Simulation summary

Task: estimate the PBE+D3(BJ) result for a 2D slab of SnS₂ (+0.75% biaxial strain in its plane) (remark: without LO-TO splitting).
Answer: maximum zone-center phonon frequency (no LO-TO splitting) 354 cm-1

Q: What does r2SCAN meta-GGA give for AgCuAl (space group P3m1) (at 9 GPa)?
A: The average volume per atom is 13.8 Å³ per atom.

Q: What does rev-vdW-DF2 give for C (space group R3̄m, No. 166) (-1.6% biaxial strain in the (0001) plane)?
A: The perpendicular strain ε⊥ along the (0001) normal is -0.431 %.

Task: estimate the DFT (PBEsol) result for BaCaHf2O6 (space group Pmm2).
Answer: lattice constant a 4.115 Å, unit-cell parameter b 5.822 Å, lattice constant c 5.898 Å, ρ 7.407 g/cm^3, ⟨dNN⟩ 2.153 Å and shortest Ba–X distance (X in the first shell) 2.846 Å

Task: estimate the DFT (PBE) result for wurtzite ZnS (space group P63mc) (-3.6% uniaxial strain along [11-20], other dimensions held).
Answer: theoretical minimum direct energy gap 2.281 eV
In the lab, unstrained ZnS (2H, P63mc) shows a band gap of 3.91 eV (2 K, gap at Gamma).

Task: estimate the PET-OMat-S (machine-learned potential) result for VMoBr₆ (space group P3̄1m, No. 162) (remark: doubtful: it includes the strain energy of another functional's geometry).
Answer: formation enthalpy -0.88 eV per atom

Task: estimate the DFT (PBE) result for HfW₂TiO₈ (space group Cmmm, No. 65).
Answer: average volume per atom 11.6 Å³ per atom

Q: What does DFT (PBEsol) give for Fe₂Co₃Pd₃ (space group P4mm, No. 99) (on the lattice of Fe2Co3Ni3)?
A: The largest atomic spin magnetic moment is 2.757 Bohr magnetons.

Task: estimate the r2SCAN meta-GGA result for L10 NiFe (remark: without LO-TO splitting).
Answer: maximum zone-center phonon frequency (no LO-TO splitting) 306 cm-1

Task: estimate the PBE+U result for KNi2O3 (space group C2/m).
Answer: magnetic moment 0.17 μ_B/atom

Task: estimate the EAM (force field) result for FePd₃Cu₃Al (space group P4̄m2, No. 115) (+0.8% biaxial strain in the (001) plane).
Answer: energy relative to the unstrained structure 0.437 meV/atom and average in-plane normal stress (+ tensile, − compressive) 0.620 GPa

Q: What does r2SCAN meta-GGA give for K₄PbO₄ (space group P1̄, No. 2) (at 0.5 GPa)?
A: The average volume per atom is 20.6 Å³ per atom.
As measured, K4PbO4 (P-1) at ambient pressure has a volume of 20.79 Å³/atom (diffraction).

Task: estimate the PET-MAD-S 1.6 (machine-learned potential) result for KNi₂Se₂ (space group I4/mmm, No. 139) (-2% biaxial strain in the (001) plane).
Answer: average volume per atom 19.8 Å³ per atom
When unstrained KNi2Se2 (I4/mmm) is measured, the volume is 20.49 Å³/atom (diffraction).

Task: estimate the MACE-MPA-0 (machine-learned potential) result for rutile VO2 (space group P42/mnm) (-2.4% uniaxial strain along [001]).
Answer: average volume per atom 10.3 Å³ per atom
Experiment gives unstrained VO2 (P42/mnm) a volume of 9.77 Å³/atom (diffraction).

Task: estimate the DFT (PBEsol) result for SrB₆ (space group Pm3̄m, No. 221) (-2.4% uniaxial strain along [110]).
Answer: theoretical band gap 0.00 eV
Experiment gives unstrained SrB6 (cubic hexaboride, Pm-3m) a band gap of 1.15 eV (single crystal, ARPES).

Task: estimate the HSE06@PBE result for Ga₃P₂As (space group P3m1, No. 156).
Answer: theoretical band gap 2.04 eV

Task: estimate the r2SCAN+D3(BJ)-ATM result for Th5Sb3 (space group P63/mcm) (at 4 GPa).
Answer: average volume per atom 29.1 Å³ per atom

Q: What does rev-vdW-DF2 give for TaSnPtS₆ (space group P3m1, No. 156)?
A: The second-order elastic constant C33 is 38.35 GPa, the second-order elastic constant C44 is 16.16 GPa and the Poisson's ratio (Voigt–Reuss–Hill average) is 0.238.

Q: What does rev-vdW-DF2 give for WMo3S2Te6 (space group Imm2) (remark: doubtful)?
A: The directional harmonic mean hole mass ⟨1/mh*⟩⁻¹ is 1.905 m_e.

Task: estimate the DFT (PBEsol) result for monoclinic NiWO₄ (-0.75% uniaxial strain along [001]).
Answer: magnetic moment 0.33 μ_B/atom

Q: What does GFN1-xTB (tight binding) give for a 2D slab of WMoS₄ (+1.5% uniaxial strain along a shortest lattice vector, other dimensions held)?
A: The CBM effective mass is 0.47 m_e.

Task: estimate the DFT (PBE) result for In₃BP₄ (space group P4̄3m, No. 215).
Answer: Poisson's ratio (Voigt–Reuss–Hill average) 0.274, empirically estimated Vickers hardness 5.972 GPa, isotropic aggregate VP 5.297 km/s, transverse wave speed cT in a polycrystalline solid 2.958 km/s and ΘD (elastic) 349.9 K

Task: estimate the DFT-LDA result for Sc₂Ge₂Te₅ (space group P3̄m1, No. 164).
Answer: theoretical minimum direct energy gap 0.851 eV

Q: What does DFT (PBEsol) give for Ti₂RuAlO₆ (space group C2/m, No. 12) (at 12 GPa)?
A: The electronic density of states near the Fermi level (within about 0.2 eV) is 0.694 states/eV per atom and the degree of spin polarisation around EF is 64.30 %.

Task: estimate the DFT (PBE) result for a 2D slab of CrS₂ (remark: doubtful).
Answer: work function Φ 5.04 eV

Task: estimate the r2SCAN+SOC result for TiZrGe (space group Cmcm, No. 63).
Answer: DOS at the Fermi level 1.151 states/eV per atom

Task: estimate the HSE06@PBE result for Ga₂AlAs₃ (space group Imm2, No. 44) (+0.8% uniaxial strain along [010]).
Answer: theoretical band gap 1.32 eV

Task: estimate the rev-vdW-DF2 result for W₂Mo₂Se₅Te₃ (space group P3m1, No. 156).
Answer: lattice constant a 3.388 Å, lattice constant c 26.90 Å, ρ 8.305 g/cm^3, ⟨dNN⟩ 2.596 Å, shortest Te–X distance (X in the first shell) 2.716 Å and d_max from Te to its first coordination shell 2.721 Å

Q: What does DFT-LDA give for HfSnSi₂O₈ (space group I4̄m2, No. 119) (+1.5% shear strain between [100] and [001])?
A: The theoretical band gap is 2.47 eV.

Task: estimate the rev-vdW-DF2 result for Zn₅Mg₃O₈ (space group C2/m, No. 12) (at 1 GPa).
Answer: average volume per atom 9.7 Å³ per atom

Task: estimate the DFT (PBE) result for a 2D slab of HfTiS₄ (+3% biaxial strain in its plane) (remark: doubtful).
Answer: energy relative to the unstrained structure 16.88 meV/atom

Task: estimate the PBE+D3(BJ) result for InGa₃Se₂S₂ (space group P3m1, No. 156) (at 3 GPa).
Answer: lattice constant a 3.683 Å, lattice constant c 15.28 Å, ρ 5.051 g/cm^3, ⟨dNN⟩ 2.428 Å, shortest In–X distance (X in the first shell) 2.482 Å and d_max from In to its first coordination shell 2.585 Å